Simulation summary

| Formula | Space group | Case | Theory | Remark | Result | measured |
|---|---|---|---|---|---|---|
| MoWTe4 | Pm | - | PBE+D3(BJ) | - | mean spacing of neighbouring layers 6.712 Å | - |
| NiSi | Pmmn | (001)-oriented surface, 9.4 Å thick film | PBE | - | E_surf 1.48 J m-2 | - |
| β-SiC | - | - | PBE | - | cell volume per atom 10.6 Å³ per atom | volume 10.35 Å³/atom (diffraction) |
| Fe3Y | R-3m | - | SevenNet-0 (machine-learned potential) | - | E_f -0.14 eV atom⁻¹ | - |
| cubic ZnS | - | (110)-oriented surface, 7.7 Å thick film | RPBE | doubtful: it includes the strain energy of another functional's geometry | E_surf 0.39 J m-2 | - |
| VZrHf2N4 | Cmmm | - | PBEsol | - | average bond length from Zr to its 6 closest atoms 2.262 Å | - |
| CrTiO4 | Pmn2_1 | (100)-oriented surface, 8.7 Å thick film | PBEsol | - | net spin moment 0.33 μB per atom | - |
| Sn3GeO8 | Pmm2 | V(O)^{×} center (site 8 of 8), pure-element reservoirs, 24-atom supercell | PBE | - | ΔEf 3.60 eV | - |
| InSb-I | - | Sn(Sb) center, sublattice concentration 1/16 | PET-OMAD-S (machine-learned potential) | - | substitutional energy 0.69 eV | - |
| Cu | - | (110)-oriented slab, thickness of about 11 Å, with substitution of the outermost Cu by Sb | PBEsol | - | E_vac − EF 4.04 eV | - |
| Li2FCl | P3m1 | (11-20) surface, 7.1 Å film | r²SCAN0+D4 | - | electron affinity 0.80 eV | - |
| AlPt | P4/mmm | (110)-oriented surface, 13.7 Å thick film | PBE | - | E_surf 0.83 J m-2 | - |